Calculated properties

When O3Sc2 (R-3, No. 148) is calculated with rigid-ion Morse (force field), the cell volume per atom is 12.4 Å³ per atom. Experiment gives O3Sc2 (Ia-3) a volume of 11.89 Å³/atom (296 K, diffraction).
We ran PBE+rVV10L on BrMoP (P-6m2, No. 187) and found that its calculated bandgap is 0.00 eV.
We ran SevenNet-l3i5+D3(BJ) (machine-learned potential) on ordered InSe0.5S0.5 (R3m, No. 160) and found that its compression modulus is 34 GPa.
When cubic CsSnBr3 (Pm-3m) is calculated with GLLB-SC, the CBM effective mass is 0.15 m_e.
When Cd3SeTe2 (Imm2, No. 44) (+3.6% shear strain between [010] and [100]) is calculated with PBE+D3(BJ), the calculated bandgap is 0.56 eV.
We ran PET-OMAD-S (machine-learned potential) on ordered Sn0.25Ge0.125Si0.625 (Cmm2, No. 35) and found that its formation energy per atom is 0.10 eV per atom.
When CaNb2O6 (Pbcn) (+1.5% biaxial strain in the (001) plane) is calculated with PBE0@PBE, the calculated direct band gap is 6.580 eV.
We ran DFT-r2SCAN on Ba2O6TiZr (Fm-3m, No. 225) (+1.5% uniaxial strain along [110]) (remark: doubtful: the result may have an error that comes from the set-up or the analysis) and found that its CBM effective mass is 0.67 m_e.
When fcc Pd is calculated with AM05, the DOS at EF is 2.419 states/eV per atom, the average Fermi velocity is 2.703 10⁵ m/s, the arithmetic mean of the Voigt and Reuss shear moduli is 56.47 GPa, the Young's modulus E in the Hill approximation is 155.1 GPa, the elastic stiffness coefficient c11 is 247.8 GPa and the elastic stiffness coefficient c12 is 183.1 GPa. In experiments on Pd (Fm-3m), the shear modulus is 48.1 GPa (293 K), the Young's modulus is 113 GPa (291 K), the C11 is 234.1 GPa (0 K, adiabatic) and the C12 is 176.1 GPa (0 K, low-temperature limit).
When ordered Sn0.375Si0.625 (C2/c, No. 15) is calculated with PET-OMAD-S (machine-learned potential), the compression modulus is 63 GPa.
When Eu2Ga5Ru3 (Ibam, No. 72) is calculated with PBE+U, the largest atomic spin magnetic moment is 6.690 μB.
When Co2O3Sr (Cmmm, No. 65) (no spin) is calculated with DFT-PBEsol (remark: doubtful: it includes the strain energy of another functional's geometry), the E − E(FM start) is 77.84 meV per Co atom.
When HfZrN2 (Fdd2) is calculated with LAK (remark: doubtful: it includes the strain energy of another functional's geometry), the configurational energy (P-6m2 ordering taken as zero) is 1.530 meV atom⁻¹.
We ran revTPSS on O4SiW (Cmmm, No. 65) (remark: doubtful: it includes the strain energy of another functional's geometry) and found that its formation energy per atom is -2.19 eV per atom.
When Fe2O6PbSn (Fm-3m, No. 225) is calculated with DFT-PBEsol, the D_calc is 7.993 g/cm3, the mean nearest-neighbour (NN) spacing is 2.064 angstrom, the lattice parameter a is 7.626 angstrom and the Fe-site bond length averaged over the 6 nearest neighbours is 1.906 angstrom.
We ran GW (G0W0@PBEsol) on La2MoO6 (R-3, No. 148) and found that its calculated direct band gap is 3.997 eV. Measurements on La2MoO6 (I-42m) find a band gap of 3.65 eV (powder, absorption edge from reflection spectrum).